Crystal & Space group & Case & Method & Computed direct band gap [eV] & measured \\
\hline
SrMgS2O8 & P-3m1 & on the lattice of CaMgS2O8 & DFT (PBEsol) & 6.087 & - \\
Al4InN5 & No. 166 & - & HSE06 hybrid DFT & 4.610 & Al0.8In0.2N (alloy, P63mc): band gap = 4.24 eV (film, along c, 300 K, spectroscopic ellipsometry) \\
ClLaO4Sb2 & No. 123 & - & HSE06 hybrid DFT & 2.538 & - \\
AlB2GaP4 & No. 38 & - & HSE06 hybrid DFT & 1.507 & - \\